Calculated properties

crystal; space group; case; theory; result; measured
tetragonal Pd3Ge; I4/mcm, tetragonal; -; r²SCAN; net spin moment 0.0 μB per atom; -
rhombohedral Pd4Al3Ge; R3, rhombohedral; -; r²SCAN, Reuss's bound at 300 K; BR (300 K, r2SCAN) 151.7 GPa; -
cubic MgZrF6; Fm-3m, cubic; (1 0 0) slab; r²SCAN; γ_surf 0.4 J m-2; -
hexagonal AlZr4N3; P6_3/mmc, hexagonal; -; r²SCAN; E_form -1.6 eV per atom; -
trigonal BaCa2As2; P-3m1, trigonal; -; HSE06; theoretical Eg 2.0 eV; -
tetragonal V5Mn4Os; P4/mmm, tetragonal; (1 1 2) slab; r²SCAN; γ_surf 2.6 J m-2; -
orthorhombic ordered Hf0.25Ti0.75N; Cmmm, orthorhombic; -; PBEsol+DMFT at 600 K; share of the density of states projected onto magnetic ions at the poorer gap edge in dynamical mean-field theory (0 if there is no gap or a wide band sets it) 0.00 %; -
tetragonal Cu3SiTe4; I-42m, tetragonal; -; r²SCAN+rVV10; "theoretical density 5.99 g/cm³; decomposition energy ΔEd (compound minus competing phases) -9 meV atom⁻¹; E_coh 3.52 eV per atom; total DOS at the Fermi energy 0.48 per eV per atom"; -
tetragonal ordered Mg0.5Hg0.5SnP2; I-4, tetragonal; -; r²SCAN+rVV10; "modulus of rigidity (G) 30 GPa; Young modulus 79 GPa"; -
P; C2/m; (001) surface; r²SCAN+rVV10; γ_surf 0.1 J m-2; -
BiAl(BO3)2; R-3; -; r²SCAN; "average voltage vs. Li down to 1.5 V 2.51 V; Li storage capacity down to 1.5 V 227 mAh/g; volume change on Li uptake down to 1.5 V 23 %; theoretical Bi redox share of the capacity, assuming full reduction 100 %"; -
Ga2SiS; I-42d; -; r²SCAN; "theoretical density 3.85 g/cm³; decomposition energy ΔEd (compound minus competing phases) 51 meV atom⁻¹; E_coh 3.66 eV per atom"; -
molybdenite (MoS2); P6_3/mmc, hexagonal; -; r²SCAN+rVV10; "theoretical density 4.90 g/cm³; decomposition energy ΔEd (compound minus competing phases) -258 meV atom⁻¹; E_coh 5.04 eV per atom"; density 5060 kg/m³ (hexagonal, 298 K), cohesive energy 5.18 eV per atom
cubic NaCaP; F-43m, cubic; (1 1 0) slab; r²SCAN+rVV10; IP 4.0 eV; -
orthorhombic TaReSi; Ima2, orthorhombic; (1 0 1) slab; r²SCAN; γ_surf 2.3 J m-2; -
monoclinic Mn3Ga2O8; C2/m, monoclinic; -; r²SCAN; "maximum on-site magnetic moment 3.26 μB; saturation magnetisation μ_0M_s 0.00 T; energy advantage of parallel spin alignment over the best alternative arrangement -1 meV per magnetic atom"; -
CuAsS; Pbcn; -; r²SCAN; "theoretical density 4.90 g/cm³; decomposition energy ΔEd (compound minus competing phases) 7 meV atom⁻¹; E_coh 3.47 eV per atom"; CuAsS (lautite, Pna21): density 4.9 g/cm³ (measured)
monoclinic Sc4SbTe4; C2/m, monoclinic; -; r²SCAN; E_form -1.4 eV per atom; -
hexagonal Sc2Ni12P7; P-6, hexagonal; compare: mixture; PBEsol against the same mixture; PBEsol energy relative to the mixture of competing phases -41 meV atom⁻¹; -
rhombohedral ordered MgTe0.5Se0.5; R3m, rhombohedral; -; HSE06; "theoretical smallest direct band-gap energy Eg,dir 2.61 eV; theoretical electronic band gap Eg with SOC included 2.32 eV"; -
orthorhombic Sr2Nb2O7; Cmc2_1, orthorhombic; -; HSEsol; E_form -3.1 eV per atom; -
Li2Cu5Si4O14; P-1; -; r²SCAN+U+rVV10; "maximum on-site magnetic moment 0.73 μB; saturation magnetisation μ_0M_s 0.00 T; energy advantage of parallel spin alignment over the best alternative arrangement -6 meV per magnetic atom"; -
orthorhombic Th3GeSi; Cmmm, orthorhombic; (0 2 1) slab; r²SCAN; γ_surf 1.4 J m-2; -
cubic Cu15Be; Im-3m, cubic; -; r²SCAN; E_form 0.0 eV per atom; -
orthorhombic In2Te; Pnma, orthorhombic; -; r²SCAN+rVV10; net spin moment 0.0 μB per atom; -
orthorhombic SiI2Br; Pnma, orthorhombic; (2 0 1) slab; r²SCAN+rVV10; γ_surf 0.1 J m-2; -
Cr8O21; P-1; -; r²SCAN+U; "theoretical density 3.08 g/cm³; decomposition energy ΔEd (compound minus competing phases) 38 meV atom⁻¹"; -
orthorhombic CON6; Pnma, orthorhombic; -; r²SCAN+rVV10; E_form 0.3 eV per atom; -
tetragonal FePt2Be; I4/mmm, tetragonal; -; r²SCAN; compression modulus 221 GPa; -
AgGaTe2; I-42d; -; r²SCAN; volume 31 Å3/atom; volume 29.51 Å³/atom (diffraction)
rhombohedral ordered MgSe0.8S0.2; R-3m, rhombohedral; -; r²SCAN; "theoretical density 3.92 g/cm³; decomposition energy ΔEd (compound minus competing phases) 17 meV atom⁻¹; E_coh 3.66 eV per atom"; -
Cs2Th2Te5; Cmce; -; r²SCAN+rVV10; volume 39 Å3/atom; -